DFT results

GGA-PBEsol run on copper mercury phosphide CuHg₄P₃ (P6̄m2), pressure: 1 GPa finished: lattice parameter along the a axis = 4.582 angstrom, c lattice constant = 8.803 angstrom, mass density = 9.948 g/cm3, avg. NN distance rNN = 2.593 angstrom, mean radius of the first coordination shell around the mercury site = 2.838 angstrom
Stillinger-Weber (force field) run on Cd₄SSeTe₂ (P3m1), biaxial ε∥ = +0.75%, (0001) plane finished: strain energy = 0.992 meV per atom, average in-plane stress (tensile positive) = 0.707 GPa
PBE+D3 run on Si3C5 (P-43m), -2.25% biaxial strain in the (001) plane (remark: without LO-TO splitting) finished: ω_max(Γ) = 935 cm-1
DFT-LDA run on molybdenum rhenium selenide MoReSe₄, 2D sheet, under an in-plane biaxial strain of +0.5% finished: calculated energy gap = 0.00 eV
PET-OMat-S (machine-learned potential) run on scandium iron selenide Sc₂FeSe₄ (Fd3̄m) finished: heat of formation = -1.19 eV/atom
GGA-PBEsol run on magnesium zinc tin oxide MgZnSn₂O₆ (R3) finished: G_VRH = 63.48 GPa, E_VRH = 167.6 GPa, C11 = 289.2 GPa, C12 = 135.8 GPa, C13 = 89.60 GPa
GGA-PBEsol run on karrooite (magnesium dititanate), pressure: 5 GPa finished: calculated smallest valence-to-conduction band gap at the same k-point = 2.870 eV [observed: MgTi2O5 (pseudobrookite, Cmcm) at ambient pressure: band gap 3.4 eV]
GFN1-xTB (tight binding) run on carbon, 2D sheet, εxx = +3%, other strain components zero, x ∥ shortest lattice vector finished: lowest optical phonon frequency at Γ (imaginary shown as negative) = 782.2 cm-1
r²SCAN run on WReSe2Te2 (P-6m2) (remark: doubtful: it includes the strain energy of another functional's geometry) finished: heat of formation = -0.17 eV/atom
r²SCAN run on Ge9Si (R3m) finished: calculated smallest valence-to-conduction band gap at the same k-point = 0.538 eV
PBE+D3(BJ) run on MoWS₂Se₂ (Pm), biaxial ε∥ = -0.5%, (001) plane finished: hole effective mass mh* harmonically averaged over directions = 0.857 mₑ, strain energy = 0.829 meV per atom, average in-plane stress (tensile positive) = -1.295 GPa
GGA-PBEsol run on niobium tungsten oxide NbWO₄ (Cmmm), uniaxial strain ε = -1.6% along [100] finished: strain energy = 5.434 meV per atom, axial stress under uniaxial loading (tensile positive) = -9.840 GPa
GGA-PBEsol run on HgMg₂S₂Se (P3m1) finished: Debye temperature ΘD from the average sound velocity = 218.5 K
GGA-PBEsol run on Sc5GaN6 (C2/m) finished: mass density = 4.791 g/cm3, avg. NN distance rNN = 2.204 angstrom, lattice parameter along the a axis = 10.37 angstrom, lattice parameter b = 3.140 angstrom, c lattice constant = 8.928 angstrom, ∠(a, c) of the conventional cell = 115.5 °
GGA-PBE run on Fe2Pt2Pd3 (I4/mmm) finished: mass density = 13.37 g/cm3, avg. NN distance rNN = 2.669 angstrom, lattice parameter along the a axis = 2.768 angstrom, c lattice constant = 26.61 angstrom, ⟨dNN⟩ (Pd site, 12-fold coordination) = 2.801 angstrom
MACE-MPA-0+D3(BJ) (machine-learned potential) run on zirconium diselenide (P3̄m1), uniaxial strain ε = +1% along [11̄00] (remark: without LO-TO splitting) finished: ω_max(Γ) = 226 cm-1
RPBE+D3 run on BiSb₃Te₆ (Pm) (remark: doubtful: the gap is so narrow that the bands may be crossed or inverted) finished: calculated smallest valence-to-conduction band gap at the same k-point = 0.027 eV [observed: BiSb3Te6 (alloy, R-3m): band gap 0.17 eV (FTIR absorption edge)]
PBE+D3(BJ) run on NbW₃S₄Te₄ (Pm) finished: volume = 21.6 Å³/atom
DFT-LDA run on cadmium zinc oxide CdZnO₂ (R3̄m), pressure: 12 GPa finished: volume = 10.4 Å³/atom
PBE0@PBE run on Ge₃SiO₈ (P2), +1% biaxial strain parallel to (001), zero out-of-plane strain finished: calculated energy gap = 4.97 eV
AM05 run on NiAs-type manganese antimonide (P6₃/mmc), in the ferromagnetic phase finished: average DOS within approximately ±0.4 eV of the Fermi level = 0.732 states/eV per atom, spin polarisation in the vicinity of the Fermi level = -19.90 %, maximum spin magnetic moment on a single atom = 3.092 μ_B [observed: MnSb (P63/mmc): ordered moment 3.3 μB (powder, for Mn, 293 K, form factor extrapolated to H = 0, neutron diffraction)]
GW (G₀W₀@LDA) run on lead zinc sulfide Pb₂ZnS₃ (P3m1) finished: calculated energy gap = 1.66 eV
GGA-PBE run on Sr2ZrSnO6 (Amm2) (remark: doubtful: it includes the strain energy of another functional's geometry) finished: heat of formation = -2.75 eV/atom
DFT-LDA run on hcp rhodium (P6₃/mmc), pressure: 6 GPa finished: volume = 13.1 Å³/atom [observed: Rh (Fm-3m) at ambient pressure: volume 13.75 Å³/atom (diffraction)]
GGA-PBE run on gallium zinc indium oxide GaZnInO₄ (R3m) finished: electron effective mass = 0.17 mₑ [observed: GaZnInO4 (amorphous): electron mass 0.34 m_e]
GGA-PBE run on indium gallium nitride InGaN₂ (Pmn2₁), biaxial ε∥ = -2%, (001) plane finished: lattice parameter along the a axis = 3.319 angstrom, lattice parameter b = 5.826 angstrom, c lattice constant = 5.548 angstrom, mass density = 6.580 g/cm3, avg. NN distance rNN = 1.994 angstrom, min. Ga–1NN distance = 1.926 angstrom
GGA-PBE run on intermetallic MnPtNi₆ (P4/mmm), pressure: 10 GPa finished: average DOS within approximately ±0.2 eV of the Fermi level = 1.490 states/eV per atom, spin polarisation in the vicinity of the Fermi level = -37.15 %, maximum spin magnetic moment on a single atom = 3.142 μ_B
PET-OMat-S (machine-learned potential) run on Pt2Si (P63/mmc), at 10 GPa finished: volume = 14.4 Å³/atom [observed: Pt2Si (I4/mmm) at ambient pressure: volume 15.49 Å³/atom (diffraction)]
r²SCAN run on intermetallic Fe₃Ni₄Pt (I4/mmm) (remark: doubtful: it includes the strain energy of another functional's geometry) finished: heat of formation = -0.12 eV/atom
DFT-LDA run on lithium zinc indium sulfide LiZn₂InS₄ (I4̄2m), pressure: 0.5 GPa finished: calculated energy gap = 1.99 eV
GGA-PBE run on lanthanum iron oxide La₃FeO₆ (P3m1) finished: volume = 15.1 Å³/atom
DFT-LDA run on BiSbSe₃ (R3m) finished: volume = 26.4 Å³/atom